Within TM, intermetallic Hf4Ir3Rh3 [Cmme, No. 67] (superlattice, 2/2 stacking) is found to have a DOS within ~0.4 eV of EF of 0.677 states/eV per atom.
Cu2C2N2SeS [Pc, No. 7] (superlattice, 2/2 stacking) was studied in HSE, where its nearest-neighbor distance averaged over S atoms equals 1.667 Å and its nearest-neighbor distance averaged over Se atoms equals 1.817 Å.
Within SevenNet-0 (machine-learned potential), intermetallic NbMoIr2Co4 [Pm, No. 6] (superlattice, 1/1 stacking) is found to have a Hill shear modulus of 46.63 GPa, a VRH Young's modulus of 130.2 GPa, a Γ-point frequency of the computational cell's topmost phonon branch of 213.5 cm⁻¹, a Poisson's ratio (Voigt–Reuss–Hill average) of 0.396, a polycrystalline longitudinal sound velocity of 4.585 km s⁻¹ and a shear sound speed (polycrystalline) of 1.903 km s⁻¹.
Within HSEsol, a freestanding sheet of tantalum(IV) selenide (TaSe2) (bilayer, parallel stacking, Se over Se) is found to have an E_vac − EF of 4.82 eV.
intermetallic TiNiPt2Ga2 [Amm2, No. 38] was studied in PET-OMat-S (machine-learned potential), where its B0 equals 161 GPa.
Within HSE, LiNbO3-type MgTiO3 [R3c] is found to have a formation energy per atom of -3.12 eV atom⁻¹. In experiments on MgTiO3 (geikielite, R-3), the formation enthalpy is -375.8 kcal/mol.
Within DFT-LDA, hafnium zirconium titanium telluride (HfZrTi2Te8) [P2/m, No. 10] (superlattice, 1/1 stacking) (remark: doubtful: it includes the strain energy of another functional's geometry) is found to have a formation energy per atom of -0.76 eV atom⁻¹.
Within r2SCAN+rVV10, B4 magnesia is found to have a volume of 11.7 Å^3/atom. In the lab, MgO (Fm-3m) shows a volume of 9.34 Å³/atom (diffraction).